First-principles data

| Formula | Symmetry | System | Functional | Remark | Result | measured |
|---|---|---|---|---|---|---|
| monoclinic InNbO4 | - | - | vdW-DF2 | - | calculated energy gap 2.92 eV | - |
| monoclinic Br1 In1 Sb2 Se4 | #12 | - | SCAN | - | volume 28.2 Å³ per atom | volume = 27.35 Å³/atom (293 K, diffraction) |
| C40 CrSi2 | P6222 | - | r2SCAN | - | length of lattice vector a 4.365 angstrom; c-axis length 6.314 angstrom | a = 4.428, c = 6.369 Å (hexagonal C40) |
| B1 CrN | - | at the r²SCAN equilibrium geometry | LAK | - | calculated energy gap 0.69 eV | - |
| monoclinic Ba1 Ga4 Se7 | #7 | - | LDA | - | length of lattice vector a 7.528 angstrom; length of lattice vector b 6.417 angstrom; c-axis length 14.428 angstrom; ∠(a, c) 121.20 degrees | a = 7.625, b = 6.511, c = 14.702 Å (X-ray diffraction, on the paper's own axes) |
| B2 RuAl | - | - | PBE | - | net magnetization 0.00 μB per atom | - |
| trigonal Pt1 Se2 | #164 | - | vdW-DF-cx | - | length of lattice vector a 3.772 angstrom; c-axis length 4.870 angstrom | a = 3.728, c = 5.081 Å (1T) |
| layered LiCoO2 | R-3m | - | MS2 | - | formation energy per atom -1.83 eV atom⁻¹ | formation enthalpy = -678.1 kJ/mol, or -1.757 eV/atom (powder, 298 K, high-temperature oxide melt drop solution calorimetry) |
| orthorhombic YF3 | Pnma | - | PBE | - | length of lattice vector a 6.180 angstrom; length of lattice vector b 6.922 angstrom; c-axis length 4.851 angstrom | a = 6.367, b = 6.858, c = 4.393 Å (orthorhombic beta-YF3 type, 293 K, Pnma setting, X-ray diffraction, on the paper's own axes) |
| orthorhombic Cd1 Cs2 Se8 Sn3 | #19 | - | r2SCAN+rVV10 | - | formation energy per atom -0.79 eV atom⁻¹ | - |
| orthorhombic YAlO3 | - | - | PBE+D3 | - | ion-clamped dielectric constant 4.12 | electronic permittivity = 3.677 (orthorhombic distorted perovskite (Pbnm), single crystal, along a, 300 K, spectroscopic ellipsometry) |
| orthorhombic I2 O6 Pd1 | #61 | lattice parameters and atomic positions from r2SCAN+rVV10 | G0W0 and the Bethe-Salpeter equation, for the lowest exciton, which may be dark or indirect | estimated for the indirect exciton, with the direct one at 1.76 eV | calculated Eg^opt 1.64 eV | - |